DFT results

At the hybrid DFT (HSE06) level, CIPS (CuInP<sub>2</sub>S<sub>6</sub>) [Cc, no. 9] shows a theoretical least direct gap of 2.69 eV and a theoretical band gap with spin-orbit coupling of 2.65 eV. According to hybrid DFT (HSE06), CaMgSi [P4/nmm, no. 129] has a theoretical least direct gap of 0.47 eV, a theoretical band gap with spin-orbit coupling of 0.45 eV and a theoretical least direct gap with spin-orbit coupling of 0.45 eV. Experimentally, CaMgSi (Pnma) has a band gap of 0.26 eV (photoemission). At the hybrid DFT (HSE06) level, K<sub>5</sub>HCl<sub>4</sub> [R-3m, no. 166] shows a theoretical least direct gap of 5.33 eV and a theoretical band gap with spin-orbit coupling of 4.70 eV. At the hybrid DFT (HSE06) level, CaAg2AlF8 [P2/m] shows a theoretical least direct gap of 1.01 eV. At the hybrid DFT (HSE06) level, FeSi4P4 [P1] shows a theoretical least direct gap of 2.10 eV and a theoretical band gap with spin-orbit coupling of 1.85 eV. In experiments on it, the smallest direct gap is 1.29 eV (powder, diffuse reflectance) and the band gap is 1.18 eV (powder, diffuse reflectance). At the hybrid DFT (HSE06) level, BiCuZrS<sub>4</sub> [Imma, no. 74] shows a theoretical least direct gap of 1.12 eV, a theoretical band gap with spin-orbit coupling of 0.87 eV and a theoretical least direct gap with spin-orbit coupling of 1.06 eV. According to hybrid DFT (HSE06), CaPaTaS<sub>6</sub> [P-31c, no. 163] has a theoretical least direct gap of 2.38 eV, a theoretical band gap with spin-orbit coupling of 2.25 eV and a theoretical least direct gap with spin-orbit coupling of 2.35 eV. At the hybrid DFT (HSE06) level, Ba(OH)Br·2H<sub>2</sub>O [P4/nmm, no. 129] shows a theoretical least direct gap of 6.32 eV and a theoretical band gap with spin-orbit coupling of 6.26 eV. At the hybrid DFT (HSE06) level, Tl<sub>2</sub>BiInBr<sub>6</sub> [R3, no. 146] shows a theoretical least direct gap of 2.67 eV, a theoretical band gap with spin-orbit coupling of 1.53 eV and a theoretical least direct gap with spin-orbit coupling of 1.56 eV. At the hybrid DFT (HSE06) level, Tl3AsS4 [Pnma] shows a theoretical least direct gap of 2.22 eV, a theoretical band gap with spin-orbit coupling of 2.08 eV and a theoretical least direct gap with spin-orbit coupling of 2.12 eV. When it is measured, the band gap is 1.8 eV. At the hybrid DFT (HSE06) level, Na<sub>2</sub>Co(H<sub>2</sub>P<sub>2</sub>O<sub>7</sub>)<sub>2</sub>·4H<sub>2</sub>O [P2<sub>1</sub>/m, no. 11] shows a theoretical least direct gap of 5.15 eV. According to hybrid DFT (HSE06), KMgNiIO<sub>6</sub> [P312, no. 149] has a theoretical least direct gap of 3.98 eV and a theoretical band gap with spin-orbit coupling of 3.96 eV.